DFT results

Within TM, Ti4FeNi3 (P4/mmm, no. 123) (remark: doubtful: it includes the strain energy of another functional's geometry) is found to have an enthalpy of formation of -0.34 eV/atom.

Co2RuNi2Al5 (P4mm, no. 99) was studied in SevenNet-l3i5 (machine-learned potential), where its enthalpy of formation equals -0.67 eV/atom.

Within SevenNet-0 (machine-learned potential), Pd5Ni4 (Immm, no. 71) is found to have an enthalpy of formation of 0.06 eV/atom.

Within RPA@r2SCAN, CoGeNi2Si4 (Pmm2, no. 25) (remark: doubtful: it includes the strain energy of another functional's geometry) is found to have an enthalpy of formation of 0.02 eV/atom.

Within MACE-MPA-0 (machine-learned potential), dry ice (CO2) (remark: doubtful: it includes the strain energy of another functional's geometry) is found to have an enthalpy of formation of -1.50 eV/atom.

Co3AgNi4 (P4/mmm, no. 123) was studied in PBEsol, where its enthalpy of formation equals 0.10 eV/atom.

Within PBEsol, In2Sc3Ga2N7 (I4mm) is found to have an enthalpy of formation of -0.84 eV/atom.

Within r2SCAN, SrCuSb2 (P4/nmm, no. 129) is found to have an enthalpy of formation of -0.59 eV/atom.

Experimentally, SnSe2 (P-3m1) has a formation enthalpy of -120 kJ/mol (298 K, thermochemical tables). Within MACE-MPA-0 (machine-learned potential), CdI2-type SnSe2 (remark: doubtful: it includes the strain energy of another functional's geometry) is found to have an enthalpy of formation of -0.35 eV/atom.

Within PBEsol, ZrTa3Pt2Ge4 (P-1, no. 2) is found to have an enthalpy of formation of -0.48 eV/atom.

AlNbO4 (Cmcm, no. 63) was studied in RPA@r2SCAN, where its enthalpy of formation equals -2.87 eV/atom.

Within r2SCAN, ScMnGe (P4/nmm, no. 129) (remark: doubtful) is found to have an enthalpy of formation of -0.68 eV/atom.

In the lab, Ti2Ni (Fd-3m) shows a formation enthalpy of -75.9 kJ/mol (solution calorimetry in liquid Al). Within SCAN, Ti2Ni (I4/mcm, no. 140) (remark: doubtful: it includes the strain energy of another functional's geometry) is found to have an enthalpy of formation of -0.32 eV/atom.

Within rev-vdW-DF2, HfSn2PtS8 (P2/m, no. 10) is found to have an enthalpy of formation of -0.77 eV/atom.

In2GaPBi2 (I-4m2, no. 119) was studied in LDA (remark: doubtful: it includes the strain energy of another functional's geometry), where its enthalpy of formation equals 0.00 eV/atom.

Fe2CoNi4 (Imm2, no. 44) was studied in PET-OMat-S (machine-learned potential), where its enthalpy of formation equals -0.02 eV/atom.

TaCrNb2C4 (C2/m, no. 12) was studied in PBEsol, where its enthalpy of formation equals -0.42 eV/atom.

Within HSE06, Hg2BeTe3 (P-3m1, no. 164) is found to have an enthalpy of formation of 0.02 eV/atom.

Within SOGGA, InGa4As3Bi2 (R3m, no. 160) (remark: doubtful: it includes the strain energy of another functional's geometry) is found to have an enthalpy of formation of -0.05 eV/atom.

Ni2Au2In5Bi (P3m1, no. 156) was studied in PBEsol (remark: doubtful: it relaxed to a cell whose proportions differ from the given one's by over 8%), where its enthalpy of formation equals -0.08 eV/atom.

MnCo2Ni5 (Cmmm, no. 65) was studied in vdW-DF-C09 (remark: doubtful: it includes the strain energy of another functional's geometry), where its enthalpy of formation equals 0.00 eV/atom.

As2Sb2Te3 (R-3m) was studied in optB88-vdW (remark: doubtful: it includes the strain energy of another functional's geometry), where its enthalpy of formation equals -0.02 eV/atom.

HfSnPtS6 (P3m1) was studied in SevenNet-0 (machine-learned potential) (remark: doubtful: it includes the strain energy of another functional's geometry), where its enthalpy of formation equals -0.75 eV/atom.

MnFe15 (Pm-3m, no. 221) was studied in PBEsol, where its enthalpy of formation equals 0.01 eV/atom.

Within LAK, Co4AgFe (Pmm2, no. 25) (remark: doubtful: it includes the strain energy of another functional's geometry) is found to have an enthalpy of formation of 0.25 eV/atom.

Within PET-OMat-S (machine-learned potential), FeCoB2 (P1, no. 1) is found to have an enthalpy of formation of -0.36 eV/atom.

Within SevenNet-l3i5 (machine-learned potential), Hf4TiAl3 (Fmmm) is found to have an enthalpy of formation of -0.32 eV/atom.

TlUF6 (R-3) was studied in r2SCAN, where its enthalpy of formation equals -3.41 eV/atom.

Within MACE-MPA-0 (machine-learned potential), ordered Sr2Zn0.5Cd0.5Si2OS6 (P-4, no. 81) is found to have an enthalpy of formation of -1.49 eV/atom.

Within PET-OMAD-S (machine-learned potential), Pb3Si4C2Ge5 (R3m, no. 160) is found to have an enthalpy of formation of 0.56 eV/atom.

Within LDA, Ag5Cu3 (I4mm) (remark: doubtful: it includes the strain energy of another functional's geometry) is found to have an enthalpy of formation of 0.09 eV/atom.

SnPt2S4Se2 (P3m1, no. 156) was studied in RPA@r2SCAN, where its enthalpy of formation equals -0.46 eV/atom.